Calculated properties

## ordered Cs₀.₅Rb₁.₅S (P4̄m2)
r²SCAN results
incompressibility: 17 GPa

## ordered In₀.₂₅Al₀.₇₅As₀.₂₅Sb₀.₇₅ (Amm2)
GGA-PBEsol results
extinction coefficient k at 193 nm: 2.175

## V₂PdCu (P4/mmm)
GGA-PBEsol results
lowest ω_opt(Γ) (< 0 if imaginary): 130.4 cm-1

## ordered Si₀.₁₂₅Ge₀.₈₇₅ (P4̄m2), at 4.5 GPa
GGA-PBEsol results
calculated energy gap: 0.28 eV

## Zr₂TaVGe₂ (Immm)
r²SCAN results
DOS within ~0.2 eV of EF: 0.456 states/eV per atom

## 1T-platinum(IV) selenide (P3̄m1)
r2SCAN+D3(BJ) results
volume per atom: 20.9 Å³ per atom
experimental value: volume = 20.18 Å³/atom (diffraction)

## ordered In₀.₇₅Ga₀.₂₅P (R3̄m)
r²SCAN results
volume per atom: 19.7 Å³ per atom

## MoZrTi₂O₈ (P422)
GGA-PBEsol results
enthalpy of formation: -2.83 eV/atom

## Sc6NiZn5 (Immm)
PET-OMat-S (machine-learned potential) results
incompressibility: 78 GPa

## carborundum (P3m1)
RPA@r2SCAN results
ΔE relative to P63mc: 1.21 meV/atom

## Pt₂CoPdNi₄Si₄ (Amm2), -1% (001) biaxial strain
r²SCAN results
a: 3.452 Å
lattice parameter b: 6.920 Å
c: 12.13 Å
ρ_calc: 10.35 g/cm^3
mean distance to the closest neighbouring atom: 2.295 Å
shortest Pt–X distance (X in the first shell): 2.345 Å

## RuCrCoGa (F4̄3m)
MACE-MPA-0 (machine-learned potential) results
remark: without LO-TO splitting
top zone-centre optical mode: 215 cm-1